At the DFT-r2SCAN level, rhombohedral TaW2N3 in R32 (+3% (0001) biaxial strain, out-of-plane dimension fixed) shows a mean nearest-neighbor separation of 2.240 Å, a distance from nitrogen to the closest atom in its first coordination shell of 2.240 Å and a longest N–neighbour distance in the first coordination sphere of 2.249 Å.

According to PW91, trigonal MnCd2ZnO4 in P3m1 (lattice fixed to that of MgCd2ZnO4) has an electronic DOS in a window of about ±0.2 eV centered on the Fermi energy of 0.088 states/eV per atom, a degree of spin polarisation around E_F of 57.06 % and a largest on-site spin moment of 4.136 μ_B.

According to DFT-PBEsol, LiBiSn2O6 in R3 has a density ρ of 7.228 g/cm³, a mean nearest-neighbor separation of 2.096 Å, an a-axis length of 5.579 Å, a cell parameter along the c axis of 14.05 Å and an average nearest-neighbor distance at the 6-coordinate Sn site of 2.084 Å.

At the DFT-r2SCAN level, tetragonal Sr2ZrSnO6 in P4/mbm shows an average volume per atom of 13.6 A^3/atom.

At the DFT-PBEsol level, a sheet of Sb4S3SeTe2 (remark: doubtful) shows an E_vac − E_VBM of 5.19 eV.

According to DFT-PBEsol, rhombohedral La2PbSnO6 in R-3 (biaxial ε_∥ = -1%, (0001) plane) has a strain energy E_s of 2.941 meV/atom and a mean in-plane stress σ_∥ (positive = tensile) of -2.778 GPa.

According to DFT-r2SCAN, orthorhombic ordered WSi1.5Ge0.5 in Amm2 (biaxial ε_∥ = +1.6%, (001) plane) has an electronic DOS in a window of about ±0.2 eV centered on the Fermi energy of 0.089 states/eV per atom, a strain energy E_s of 10.72 meV/atom and a mean in-plane stress σ_∥ (positive = tensile) of 7.617 GPa.

At the DFT (LDA) level, cubic strontium titanate (remark: doubtful) shows a lowest q = 0 optical phonon frequency ν_opt (minus sign if imaginary) of 48.00 cm-1.

At the DFT-PBEsol level, tetragonal Ca4ZnO5 in I4/mmm shows a calculated energy band gap of 2.44 eV.

According to DFT-PBE, tetragonal CsLuSn2O6 in I-42m has an average volume per atom of 14.2 A^3/atom.

At the DFT-PBEsol level, tetragonal TiWO5 in I4mm (under 10 GPa pressure) shows an average volume per atom of 16.0 A^3/atom.

At the DFT-r2SCAN level, rhombohedral Sc2InAlN4 in R3m (ordering with R3m symmetry, 30% of pairs unlike) shows an electron effective mass m* of 0.61 m0.

At the PBE0 level, orthorhombic ordered AlP0.25Sb0.75 in Pmm2 (biaxial ε_∥ = -1%, (001) plane) shows a calculated energy band gap of 1.91 eV.

At the DFT-r2SCAN level, monoclinic ScLuAl2S6 in P2_1/c shows a calculated minimum vertical band gap of 1.469 eV.

According to DFT (LDA), CrBr2 in C2/m (remark: not the ground state; doubtful: it relaxed to a cell whose proportions differ from the given one's by over 8%) has a lowest q = 0 optical phonon frequency ν_opt (minus sign if imaginary) of 69.67 cm-1.

According to DFT-PBEsol, tetragonal ScPO4 (scandium phosphate) in I-4 (biaxial ε_∥ = +1.6%, (001) plane) (remark: doubtful) has an electron effective mass m* of 8.44 m0.

According to DFT-PBEsol, CuAu-ordered Ga2AsP in P-4m2 (-4.5% biaxial strain in the (001) plane) has an a-axis length of 3.746 Å, a cell parameter along the c axis of 5.763 Å, a density ρ of 5.037 g/cm³, a mean nearest-neighbor separation of 2.348 Å, a distance from arsenic to the closest atom in its first coordination shell of 2.395 Å and a longest As–neighbour distance in the first coordination sphere of 2.395 Å.

At the PBE+D3(BJ) level, 1T-platinum diselenide shows an average volume per atom of 19.8 A^3/atom. As measured, it has a volume of 20.18 Å³/atom (diffraction).

According to DFT-PBEsol, cubic BaSrZr2O6 in Fm-3m (+1.6% (111) biaxial strain, out-of-plane dimension fixed) (remark: doubtful) has a strain energy E_s of 7.973 meV/atom.

According to DFT-PBEsol, orthorhombic KNaTaNbO6 in Pmmm (remark: doubtful) has a hole eff. mass (directional harmonic avg.) of 1.780 m0.

At the DFT-PBEsol level, CaBe2Ge2-type SrPd2Sb2 (lattice fixed to that of LaPd2Sb2) shows an electronic DOS in a window of about ±0.2 eV centered on the Fermi energy of 0.465 states/eV per atom.

At the DFT-HSE06 level, a sheet of WS2 (+2% biaxial strain in its plane) shows an E_vac − E_VBM of 6.17 eV.

According to DFT-PBEsol, Sc2InN3 in I4/mmm has an a-axis length of 3.201 Å, a cell parameter along the c axis of 13.69 Å, a density ρ of 5.842 g/cm³ and a mean nearest-neighbor separation of 2.217 Å.

At the DFT-PBEsol level, orthorhombic HfZr2SiO8 in C222 (lattice fixed to that of HfZr2TiO8) shows a mean nearest-neighbor separation of 1.953 Å and an average nearest-neighbor distance at the 6-coordinate Si site of 1.875 Å.